Calculated properties

orthorhombic HfTi2SiO8 (Cmm2), neutral O vacancy (V_{O}) (next to 1 Hf and 2 Ti), 48-atom supercell, referenced to the pure elements by r2SCAN (remark: doubtful: the cell isn't fully relaxed) => energy of formation 6.0 eV
tetragonal MnNiN2 (I-42d) by HSEsol => calculated energy gap 0.0 eV
tetragonal CaPtGeSi2 (I4mm), (100)-oriented surface, 8.5 Å thin film by HSE06 => work function Φ 4.3 eV
monoclinic MnFe3Co (Cm) by r2SCAN (remark: doubtful; without LO-TO splitting) => highest-frequency Γ mode without LO–TO splitting 285 1/cm
anticotunnite lithium oxide, P-on-O substitution (P_{O}), 6.25% P-doped by HSE06 => calculated widest DOS gap near the Fermi level E_F 4.017 eV, calculated E_gap (HOMO-LUMO) 1.676 eV, total magnetization of the cell 1 μ_B, maximum site-projected spin moment 0.331 μ_B [experimental value: undoped Li2O (Fm-3m): band gap 8.0 eV]
monoclinic WMo8Pt3 (P2/m), neutral Pt vacancy (V_{Pt}) (next to 12 Mo), supercell size: 24 atoms by r2SCAN => average outward breathing displacement of the defect's nearest neighbours -0.048 Å, largest displacement of a host atom 0.101 Å
cubic MgFe2 (Fd-3m), neutral Fe vacancy (V_{Fe}), supercell size: 24 atoms by r2SCAN (remark: doubtful) => total magnetization of the cell 38.36 μ_B
Pt3AuZn4 (P4/mmm), (110) surface, 10.1 Å film by HSE06 (remark: doubtful: it includes the strain energy of another functional's geometry) => surface energy γ 1.5 J/m²